DFT results

Task: estimate the LDA result for Ta3NbN4O4 in Cm.
Answer: orientationally averaged effective hole mass (harmonic average) 1.020 m₀ and energy of mixing ΔE_mix (reference states: TaNO and NbNO, both in space group C2/m) 4.201 meV atom⁻¹

Q: What does LDA give for a neutral V_O center (site 5 of 6) in hafnium zirconium oxide Hf3ZrO8 in Amm2 (24-atom supercell, elemental reference states) (remark: doubtful: it includes the strain energy of another functional's geometry)?
A: The defect formation energy is 6.96 eV.

Q: What does HISS give for Al2SSe2(010) surface in Imm2 (t_film = 11.3 Å)?
A: The VBM depth below vacuum is 7.47 eV.

Q: What does EAM (force field) give for Co8NiPt2 in Cm?
A: The S-wave velocity of the polycrystalline material is 2.176 km s⁻¹ and the Debye temperature from elastic constants is 322.2 K.

Q: What does LDA give for the (100) surface plane of magnesium cadmium selenide MgCd4Se5 in I-4 (t_film = 9.6 Å)?
A: The theoretical lowest direct bandgap is 0.733 eV.

Q: What does HISS give for a (001) film of intermetallic MnGaSn (approximately 12 Å thick, with Zn on the outermost Sn sites)?
A: The theoretical E_gap is 0.00 eV.

Q: What does PET-MAD-S 1.6 (machine-learned potential) give for intermetallic Mo4Rh5Zn in P4/mmm (remark: without LO-TO splitting)?
A: The highest phonon wavenumber at q = 0 (without LO–TO splitting) is 239 cm-1.

Task: estimate the LDA result for a neutral V_O center in Hg2OCl in C2/c (simulation box of 32 atoms).
Answer: theoretical widest gap in the density of states around E_F 1.444 eV and theoretical E_gap (HOMO-LUMO) 1.444 eV

Q: What does vdW-DF2 give for intermetallic Pd2Cu2InSn(100) surface in I4mm (t_film = 5.6 Å) (remark: doubtful: it includes the strain energy of another functional's geometry)?
A: The E_surf is 0.67 J/m².

Task: estimate the N12 result for a Sn_Al center in intermetallic Zr3In2Al in P4/mmm (substitution level 1/4) (remark: doubtful: it includes the strain energy of another functional's geometry).
Answer: substitution energy -0.31 eV

Task: estimate the r2SCAN result for the (100) surface of RhPt5 in Cmmm (3.9 Å film).
Answer: E_surf 2.15 J/m²

Task: estimate the PBEsol result for the (010) surface of MgZn4O5 in Immm (4.3 Å film).
Answer: theoretical lowest direct bandgap 1.180 eV
Measurements on Zn0.8Mg0.2O (alloy, Fm-3m) find a smallest direct gap of 4.73 eV (film, abstract says band gap).

Task: estimate the BEEF-vdW result for intermetallic Sc2Co4MgZn in Amm2.
Answer: ΔH_f -0.14 eV per atom

Q: What does r2SCAN+D3(BJ) give for a neutral Pd interstitial in Pd2Te3 in R-3m (35-atom cell)?
A: The density of states N(E) averaged over approximately E_F ± 0.4 eV is 0.502 states/eV per atom.

Q: What does LDA give for intermetallic Ta4FeZn(101) surface in P4/mcc (t_film = 7.8 Å)?
A: The density of states N(E) averaged over approximately E_F ± 0.2 eV is 1.134 states/eV per atom.

Task: estimate the PET-OMat-S (machine-learned potential) result for Nb2WSi2 in P4/mbm.
Answer: mean atomic volume 15.5 Å3/atom